Simulation summary

When magnesium zinc oxide (Mg₇ZnO₈) [Pmmm, #47] is calculated with GGA-PBEsol, the lowest zone-center optical phonon frequency (negative if imaginary) is 138.6 cm⁻¹, the mean κ_lat (T = 300 K) is 20.33 W/m·K and the κl,avg (300 K, no isotope scattering) is 21.28 W/m·K.
We ran HSE on Ti2Co [I4/mmm] and found that its volume per atom is 14.8 Å3/atom. In experiments on Ti2Co (Fd-3m), the volume is 12.70 Å³/atom (diffraction).
We ran HSE on intermetallic MoRu₂Ni₂ [I4mm, #107] and found that its lowest zone-center optical phonon frequency (negative if imaginary) is 111.8 cm⁻¹.
When intermetallic Pd₂Cu₂InSn [I4mm, #107] (ε_biax = +0.8% in the (110) plane) is calculated with r²SCAN, the volume per atom is 16.8 Å3/atom.
We ran DFT-LDA on calcium bromide [R3̄m, #166] and found that its volume per atom is 29.9 Å3/atom. Measurements on CaBr2 (Pnnm) find a volume of 32.74 Å³/atom (diffraction).
We ran MACE-MPA-0 (machine-learned potential) on La₂Zn₂AsSbO₂ [P4mm, #99] (+2.4% biaxial strain parallel to (001), zero out-of-plane strain) and found that its lowest zone-center optical phonon frequency (negative if imaginary) is 48.19 cm⁻¹.
When Si₃Ge₇ [R3m, #160] is calculated with r²SCAN, the theoretical density is 4.487 g cm⁻³, the mean distance to the closest neighbouring atom is 2.416 angstrom, the lattice constant a is 3.959 angstrom, the unit-cell edge length c is 48.48 angstrom and the average of the 4 shortest interatomic distances from the Si site is 2.407 angstrom.
We ran r²SCAN on tetragonal SnTiO₃ and found that its highest zone-center phonon frequency of the computed cell is 861.9 cm⁻¹.
When magnesium mercury zinc sulfide (Mg₂HgZnS₄) [R3m, #160] is calculated with PET-MAD-S 1.6+D3(BJ) (machine-learned potential) (remark: without LO-TO splitting), the highest phonon wavenumber at q = 0 (without LO–TO splitting) is 395 cm⁻¹.
When intermetallic RuNiMgGa [F4̄3m, #216] is calculated with LAK, the volume per atom is 13.7 Å3/atom.
We ran r²SCAN on RaBe2As2 [I4/mmm] and found that its highest zone-center phonon frequency of the computed cell is 512.9 cm⁻¹.
We ran HSE on HfIrCu [Cmcm] (+1.6% biaxial strain in the (010) plane) and found that its electronic density of states near the Fermi level (within about 0.2 eV) is 0.461 states/eV per atom, its total energy per atom referenced to zero strain is 6.642 meV/atom and its half-trace of the in-plane stress tensor (compression negative) is 3.921 GPa.
When intermetallic Au₄Al₃ [I4/mmm, #139] is calculated with r2SCAN+SOC, the volume per atom is 16.3 Å3/atom.
When CaMgPO4F [C2/c] is calculated with SevenNet-0+D3(BJ) (machine-learned potential), the volume per atom is 11.5 Å3/atom.
When zinc cadmium oxide (ZnCd₅O₆) [R32, #155] is calculated with GGA-PBEsol, the electronic density of states near the Fermi level (within about 0.4 eV) is 0.210 states/eV per atom and the highest zone-center phonon frequency of the computed cell is 483.8 cm⁻¹.
We ran r²SCAN on sodium lithium bismuth iodide (NaLi₂BiI₆) [R3, #146] (+3% biaxial strain parallel to (0001), zero out-of-plane strain) and found that its calculated energy gap is 3.03 eV.
When intermetallic La₂NiZn [Amm2, #38] (at a pressure of 6 GPa) is calculated with HSE, the calculated energy gap is 0.00 eV.
We ran PET-MAD-S 1.6+D3(BJ) (machine-learned potential) on CaAlAsO [P6₃mc, #186] and found that its G_VRH is 48.00 GPa, its modulus of elasticity (Hill average) is 119.0 GPa, its second-order elastic constant C11 is 148.3 GPa, its second-order elastic constant C12 is 48.62 GPa, its second-order elastic constant C13 is 43.91 GPa and its second-order elastic constant C33 is 120.9 GPa.
When RbMg₄P₂Bi [P4/mmm, #123] is calculated with GGA-PBEsol (remark: without LO-TO splitting), the highest phonon wavenumber at q = 0 (without LO–TO splitting) is 320 cm⁻¹.
We ran HSE on tantalum copper germanide (TaCuGe) [P6₃/mmc, #194] (using the ZrCuGe cell parameters) (remark: without LO-TO splitting) and found that its highest phonon wavenumber at q = 0 (without LO–TO splitting) is 247 cm⁻¹.
We ran r²SCAN on cobalt monosilicide [Immm, #71] and found that its lattice constant a is 2.870 angstrom, its b is 4.858 angstrom, its unit-cell edge length c is 6.587 angstrom, its theoretical density is 6.293 g cm⁻³, its mean distance to the closest neighbouring atom is 2.303 angstrom and its shortest Si–X distance (X in the first shell) is 2.303 angstrom. Experimentally, CoSi (B20, P213) has a density of 6.5 g/cm³.
We ran HSE on strontium calcium cadmium sulfide (SrCa₄CdS₆) [C2/m, #12] (remark: without LO-TO splitting) and found that its highest phonon wavenumber at q = 0 (without LO–TO splitting) is 272 cm⁻¹.
When In2Al2P3As [R3m] (+2% uniaxial strain along [0001]) is calculated with r²SCAN (remark: without LO-TO splitting), the highest phonon wavenumber at q = 0 (without LO–TO splitting) is 432 cm⁻¹.
We ran r²SCAN on InAl₅GaP₄Sb₃ [Cm, #8] and found that its volume per atom is 24.6 Å3/atom.
We ran r2SCAN+rVV10 on aluminum monotelluride [R3̄m, #166] (C2/m before relaxation) and found that its ΔE relative to R3m is 2.01 meV/atom.
We ran PBEsol+DMFT on Fe2Ni [C2/m] and found that its max. long-lived d moment (PM state) is 2.003 μ_B and its maximum equal-time d-shell moment is 2.457 μ_B.
When Sn2SiGe5 [Cm] is calculated with HSE, the volume per atom is 25.3 Å3/atom.
When Na₂PH [I4mm, #107] is calculated with PET-OMAD-S (machine-learned potential), the volume per atom is 20.1 Å3/atom.
We ran r²SCAN on YRu2Ga2C [P4/mmm] and found that its theoretical density is 8.039 g cm⁻³, its mean distance to the closest neighbouring atom is 2.282 angstrom, its lattice constant a is 4.074 angstrom, its unit-cell edge length c is 5.508 angstrom and its average of the 5 shortest interatomic distances from the Ga site is 2.529 angstrom.
When intermetallic Ti₃Co₂Cu [P4/mmm, #123] (ε_biax = +3% in the (001) plane) is calculated with PET-OMat-S (machine-learned potential), the volume per atom is 13.9 Å3/atom.
We ran r2SCAN+SOC on K₂CdGeS₄ [I4̄, #82] and found that its harmonic average of the effective mass of holes over crystal directions is 1.002 m_0.
We ran r²SCAN on Ga₃InNAs₃ [Pmm2, #25] and found that its volume per atom is 20.6 Å3/atom.